## Au₂MgSiO₄ (P-3m1, no. 164), neutral Mg-on-Au antisite defect, 32 atoms per supercell, pure elements as reference
PET-OMat-S (machine-learned potential) results
formation energy: -3.92 eV

## MgZnAl4O8 (F-43m)
MACE-MPA-0 (machine-learned potential) results
VRH shear modulus G: 98.85 GPa
Young's modulus (Voigt–Reuss–Hill average): 253.1 GPa
highest Γ-point phonon frequency of the simulation cell: 726.6 cm⁻¹
mixing energy relative to ZnAl₂O₄ and MgAl₂O₄ in the Fd-3m structure: -3.491 meV per atom
Poisson's ratio (Voigt–Reuss–Hill average): 0.280
longitudinal acoustic velocity (polycrystalline average): 9.033 km s⁻¹

## MoSSe, Bi substituting for Mo in a sheet, 1 in 12
DFT (PBE) results
remark: doubtful
E_vac − EF: 5.06 eV

## tetragonal cuprous sulfide(001) slab, d_slab = 5.2 Å
HSE06 hybrid DFT results
theoretical energy band gap: 2.24 eV
measured: bulk Cu2S (phase not stated): band gap 1.2 eV

## pyrite-type platinum diarsenide
DFT (PBEsol) results
K0: 155 GPa
measured: bulk modulus 224 GPa (cubic pyrite, powder, synchrotron X-ray diffraction in diamond anvil cell)

## MgZnO2 (P-6m2), neutral F interstitial, 32-atom cell
LAK results
theoretical largest spacing between adjacent energy levels near the Fermi level: 2.333 eV
theoretical gap between the highest occupied and lowest unoccupied levels: 0.000 eV
measured: Mg0.5Zn0.5O (alloy): band gap 4.5 eV (film)

## ScIn2Al2GaN6 (Cm)
DFT (PBE) results
longitudinal acoustic velocity (polycrystalline average): 6.924 km s⁻¹
transverse elastic wave velocity in the polycrystal: 3.670 km s⁻¹
Debye temperature derived from elastic moduli: 517.2 K

## arsenopyrite-type RuSbS(001) slab, d_slab = 11.5 Å
HSE06 hybrid DFT results
E_vac − EF: 4.95 eV

## C40 chromium disilicide(0001) slab (P6₂22, no. 180), d_slab = 6.4 Å
DFT (PBE) results
remark: doubtful
average nearest-neighbor distance ⟨dNN⟩: 2.417 angstrom
height difference between the highest and lowest nuclei in the film: 4.351 angstrom
shortest interatomic distance: 2.344 angstrom

## caesium hexafluoroplatinate(IV) (Fm-3m, no. 225), F-site O, 16.7% O doping
WC results
total spin moment ms of the cell: 1 μ_B
maximum local spin moment: 0.518 μ_B

## α-moly disilicide(110) slab, d_slab = 9.0 Å
DFT (PBE) results
remark: doubtful: it includes the strain energy of another functional's geometry
surface energy per unit area: 2.15 J/m^2

## Al3Ag (Pm-3m), (111) surface, 18.8 Å film
RPBE+D3 results
E_vac − EF: 3.99 eV

## Al₃Ni₅ (Cmmm, no. 65), Ni-site Cu (next to 6 Al and 7 Ni), 10% Cu doping, -2% biaxial strain in the (001) plane ({110} in the parent tetragonal cell)
DFT (PBEsol) results
DOS within ~0.4 eV of EF: 0.475 states/eV per atom

## SnSi3Ge4 (Fmm2)
DFT-LDA results
atomic volume: 22.1 Å3/atom

## HfTiC2 (Pmmn)
DFT (PBE) results
atomic volume: 11.4 Å3/atom

## ordered In₀.₂Ga₀.₈N (R3m, no. 160), neutral In-on-Ga antisite defect (site 3 of 4), supercell of 30 atoms
DFT (PBE) results
avg. 1NN radial relaxation around the defect (+ outward, − inward): 0.154 angstrom
greatest distance moved by any host atom: 0.186 angstrom

## IrAl₃ (P6₃/mmc, no. 194), Al-site Mo, substitution level 1/36
DFT (PBE) results
lattice constant a: 5.494 angstrom
c-axis lattice parameter: 4.505 angstrom
average distance from the dopant site to its 12 nearest neighbors: 2.762 angstrom
relative change in volume per atom: 0.521 %

## zinc blende aluminium nitride, Al-site Ge, substitution level 1/27
LAK results
remark: doubtful
total spin moment ms of the cell: 0.407 μ_B
maximum local spin moment: 0.012 μ_B

## magnesium silicon diphosphide(010) slab (Pna2₁, no. 33), d_slab = 12.1 Å
r2SCAN meta-GGA results
VBM depth below vacuum: 5.86 eV

## MoTeSe, 2D sheet
DFT-LDA results
VBM depth below vacuum: 5.31 eV

## ordered ZnS₀.₆Te₀.₄(100) slab (C2, no. 5), d_slab = 13.4 Å
DFT (PBE) results
remark: doubtful: it includes the strain energy of another functional's geometry
surface energy per unit area: 0.72 J/m^2

## hexagonal Li3P (P63/mmc), under +2% of biaxial strain in the (0001) plane
WC results
theoretical largest spacing between adjacent energy levels near the Fermi level: 0.771 eV
theoretical gap between the highest occupied and lowest unoccupied levels: 0.771 eV

## FeB-type titanium monosilicide(001) slab (Pnma, no. 62), d_slab = 7.4 Å
r2SCAN meta-GGA results
surface energy per unit area: 2.58 J/m^2

## ordered In₀.₅Ga₀.₂₅Al₀.₂₅N (Pm, no. 6)
HSE06 hybrid DFT results
theoretical largest spacing between adjacent energy levels near the Fermi level: 1.882 eV
theoretical gap between the highest occupied and lowest unoccupied levels: 1.882 eV

## ordered Ru₂As₀.₅P₀.₅ (P4mm, no. 99), As-site Sn, substitution level 1/4
r2SCAN meta-GGA results
DOS within ~0.4 eV of EF: 0.933 states/eV per atom

## ordered Ga₀.₅Al₀.₅N (P3m1, no. 156)
HSE06@PBE results
theoretical energy band gap: 4.11 eV

## Zn₄MnSe₅ (Cm, no. 8)
DFT-LDA results
maximum local spin moment: 4.720 μ_B

## 3R-MoSe2 (R3m), sheet, 3 layers
r2SCAN meta-GGA results
remark: doubtful
electron affinity: 4.15 eV

## W (Im-3m), (111) surface, 15.6 Å film
PET-MAD-S 1.6 (machine-learned potential) results
surface energy per unit area: 4.00 J/m^2
measured: W (Im-3m): mean surface energy 2.8 J/m² (crystal-vapor)

## TiTaRe2 (Fm-3m)
r2SCAN meta-GGA results
lattice constant a: 6.302 angstrom

## Sc3Al2N5 (C2/m)
SevenNet-0 (machine-learned potential) results
Debye temperature derived from elastic moduli: 850.2 K

## zinc-blende CdSe (F-43m), (110) surface, 12.9 Å film
HSE06@PBE results
electron affinity: 4.31 eV
measured: CdSe (wurtzite, P63mc): electron affinity 4.95 eV (300 K)